Calculated properties

According to r2SCAN+rVV10, LiC3F18P [R3, rhombohedral] has a cell volume per atom of 13 A^3/atom. At the r2SCAN+rVV10 level, CuLaSiTe4 [I222, orthorhombic] shows a cell volume per atom of 30 A^3/atom. At the r2SCAN+rVV10 level, PaCaLi2F8 [I-4, tetragonal] shows a cell volume per atom of 12 A^3/atom. According to r2SCAN+rVV10, SnTi2O5 [C2/c, monoclinic] has a cell volume per atom of 13 A^3/atom. According to r2SCAN+rVV10, P2O5 [P21/m] has a cell volume per atom of 12 A^3/atom. As measured, P2O5 (Pnma) has a volume of 11.69 Å³/atom (diffraction). At the r2SCAN+rVV10 level, AlLiGe2As4 [I-4, tetragonal] shows a cell volume per atom of 22 A^3/atom. At the DFT (r2SCAN) level, ReWTaLa6O15 [Pmmm, orthorhombic] (no spin) shows a cell volume per atom of 15 A^3/atom. According to DFT (r2SCAN), GaZnYO4 [P1, triclinic] has a cell volume per atom of 12 A^3/atom. At the DFT (r2SCAN) level, Rh2ZnO5 [Cc, monoclinic] shows a cell volume per atom of 11 A^3/atom. According to r2SCAN+rVV10, InSiPS2 [P63mc] has a cell volume per atom of 24 A^3/atom. At the rev-vdW-DF2 level, ordered GeSe0.5S0.5 [Pm, monoclinic] shows a cell volume per atom of 22 A^3/atom. At the DFT (r2SCAN) level, NdY2ZrCr6Mn2Al6C6 [Cm] shows a cell volume per atom of 14 A^3/atom. According to DFT (r2SCAN), FeSrAsO [P4/nmm, tetragonal] has a cell volume per atom of 20 A^3/atom. According to r2SCAN+U, V3LaO6 [P2_1/c, monoclinic] has a cell volume per atom of 12 A^3/atom. According to r2SCAN+rVV10, BiSi2Se6 [P21/c] has a cell volume per atom of 29 A^3/atom. According to DFT (r2SCAN), GeRuO4 [Cmcm, orthorhombic] has a cell volume per atom of 12 A^3/atom. At the r2SCAN+U level, FeCuO2 [I4_1/amd, tetragonal] shows a cell volume per atom of 10 A^3/atom. In experiments on FeCuO2 (R-3m), the volume is 11.41 Å³/atom (diffraction). According to DFT (r2SCAN), LaYO3 [Cm] has a cell volume per atom of 15 A^3/atom. According to DFT (r2SCAN), InPtSi2 [P2_1/m, monoclinic] has a cell volume per atom of 19 A^3/atom. According to DFT (r2SCAN), IrMn4Te5 [P6_3/mmc, hexagonal] has a cell volume per atom of 23 A^3/atom. According to DFT (r2SCAN), W3O5 [P-1] has a cell volume per atom of 13 A^3/atom. According to DFT (r2SCAN), TiCa3O5 [R-3m, rhombohedral] has a cell volume per atom of 15 A^3/atom. At the r2SCAN+U level, TiGeMoO6 [Pmn2_1, orthorhombic] shows a cell volume per atom of 10 A^3/atom. According to r2SCAN+rVV10, ZnGeAsP [I212121] has a cell volume per atom of 21 A^3/atom. At the r2SCAN+rVV10 level, Ag2InSbO6 [Pn-3] shows a cell volume per atom of 12 A^3/atom. According to DFT (r2SCAN), Co4Ni3Pd [P4/mmm] has a cell volume per atom of 11 A^3/atom. At the DFT (r2SCAN) level, ZrMg3O5 [Pca2_1, orthorhombic] shows a cell volume per atom of 11 A^3/atom. At the DFT (r2SCAN) level, TcVO4 [I4_1md, tetragonal] shows a cell volume per atom of 10 A^3/atom. According to DFT (r2SCAN), CoGe7 [P-43m] has a cell volume per atom of 22 A^3/atom. According to DFT (r2SCAN), Ni2N [P4/mmm] has a cell volume per atom of 9 A^3/atom. According to DFT (r2SCAN), DyLu2Co9 [R-3m] has a cell volume per atom of 14 A^3/atom. At the r2SCAN+rVV10 level, Ga2S9 [Aea2, orthorhombic] shows a cell volume per atom of 25 A^3/atom.